Computed values

Within r2SCAN, the (101̄0) face of C₂NbSi [P6₃mc] (thickness t = 5.5 Å) is found to have an E_vac − E_F of 4.22 eV. The (0001) face of hcp magnesium (thickness t = 7.7 Å) was studied in rSCAN, where its E_vac − E_F equals 3.99 eV. Experimentally, it has a work function of 3.84 eV (hcp, (0001) face). The (110) face of MoW₂ [Cmme] (thickness t = 5.1 Å) was studied in r2SCAN, where its E_vac − E_F equals 4.30 eV. Within rSCAN, the (110) face of Au₄V [I4/m] (thickness t = 4.6 Å) is found to have an E_vac − E_F of 5.00 eV. A free-standing 2D crystal of carbon [R3̄m] (N = 4 layers) was studied in PBEsol, where its E_vac − E_F equals 4.36 eV. In experiments on C (graphene monolayer, P63/mmc), the work function is 4.4 eV (monolayer, UPS). Within PBE, the (001) face of B20 GeRu [P2₁3] (thickness t = 9.8 Å) is found to have an E_vac − E_F of 4.56 eV. Within LDA, the (110) face of Heusler MnNi₂Sb (thickness t = 8.3 Å) is found to have an E_vac − E_F of 4.69 eV. Within PBEsol, the (100) surface of WOS [Cmmm] (10.4 Å film) is found to have an E_vac − E_F of 4.61 eV. Within PBEsol, a (110) slab of manganese telluride (approximately 10 Å thick, with Zn on the outermost Mn sites) is found to have an E_vac − E_F of 4.32 eV. Within PBE, the (100) face of Al₄CuRu [P4/nmm] (thickness t = 8.3 Å) is found to have an E_vac − E_F of 4.14 eV. Within PBE, the (0001) face of corundum-type titanium(III) oxide (thickness t = 6.9 Å) is found to have an E_vac − E_F of 3.16 eV. Measurements on Ti2O3 (R-3c) find a work function of 3.9 eV (single crystal, (10-12) face, UHV cleaved). Within LDA, the (001) face of Bi₂GaIn [P4̄m2] (thickness t = 9.5 Å) (remark: doubtful: the k-mesh, or the interpolation on it, may be too coarse) is found to have an E_vac − E_F of 4.59 eV. A sheet of Al2GeI2 was studied in rVV10, where its E_vac − E_F equals 4.79 eV. Within rVV10+SOC, a free-standing 2D crystal of InSbSeTe₂ [R3m] (N = 3 layers) (remark: doubtful: the k-mesh, or the interpolation on it, may be too coarse) is found to have an E_vac − E_F of 5.22 eV. Within PBEsol, the (110) face of Heusler Cu₂InLu [Fm3̄m] (thickness t = 9.1 Å) is found to have an E_vac − E_F of 3.93 eV. Within PBEsol, the (010) face of Si₄TiV [Amm2] (thickness t = 8.6 Å) is found to have an E_vac − E_F of 4.52 eV. The (311) face of molybdenum [Im3̄m] (thickness t = 5.7 Å) was studied in PBEsol, where its E_vac − E_F equals 4.05 eV. In the lab, Mo (Im-3m) shows a work function of 4.5 eV (polycrystal, Kelvin probe). A free-standing 2D crystal of CuO₂Sn [P4mm] (N = 3 layers) was studied in PBEsol (remark: doubtful), where its E_vac − E_F equals 5.04 eV. Within LDA, the (111) face of nickel [Fm3̄m] (thickness t = 16.3 Å) is found to have an E_vac − E_F of 5.43 eV. Measurements on the (111) surface of Ni (Fm-3m) find a work function of 5.2 eV ((111) face). The (110) surface of AgCuZn2 [P4/mmm] (8.5 Å film) was studied in PBE, where its E_vac − E_F equals 4.56 eV. The (112̄0) face of CNNbTa [R3m] (thickness t = 6.3 Å) was studied in PBE, where its E_vac − E_F equals 3.96 eV. Within r2SCAN, a (001) film of CdIn2 (about 8 Å thick ({111} on the underlying cubic axes), with Sn for the outermost In) is found to have an E_vac − E_F of 4.12 eV. A free-standing 2D crystal of vanadium diselenide [P3̄m1] (N = 5 layers) was studied in rev-vdW-DF2, where its E_vac − E_F equals 5.31 eV. Experimentally, VSe2 (P-3m1) has a work function of 5 eV (film, 1 layer, 300 K, synchrotron photoemission). The (100) surface of Mo2Ga5 [P4/mbm] (9.1 Å film) was studied in LDA, where its E_vac − E_F equals 4.52 eV. A free-standing 2D crystal of S₂Se₂TaZr [Pm] (1-layer slab) was studied in LDA (remark: doubtful), where its E_vac − E_F equals 5.40 eV. The (101̄1) face of hexagonal niobium diboride (thickness t = 8.3 Å) was studied in r2SCAN, where its E_vac − E_F equals 4.25 eV. Experimentally, NbB2 (P6/mmm) has a work function of 3.65 eV (probably effective work function, type uncertain, thermionic emission). The (001) surface of V2NbTa2C5 [Immm] (23.0 Å film) was studied in revPBE, where its E_vac − E_F equals 3.63 eV. A (101̄0) slab of tantalum nitride (approximately 8 Å thick, with Hf on the outermost Ta sites) was studied in PBEsol, where its E_vac − E_F equals 3.87 eV. Within PBEsol, the (010) surface of Pt2GeSi [Pmc21] (12.0 Å film) is found to have an E_vac − E_F of 4.71 eV. The (001) face of cubic palladium diselenide (thickness t = 12.5 Å) was studied in rev-vdW-DF2, where its E_vac − E_F equals 5.09 eV. Experiment gives PdSe2 (puckered pentagonal layered, Pbca) a work function of 4.88 eV (film, 20 layers, Kelvin probe force microscopy). The (112̄0) face of MoRu [P6̄m2] (thickness t = 4.1 Å) was studied in PBEsol, where its E_vac − E_F equals 4.17 eV. A sheet of TaS2 was studied in LDA, where its E_vac − E_F equals 6.15 eV.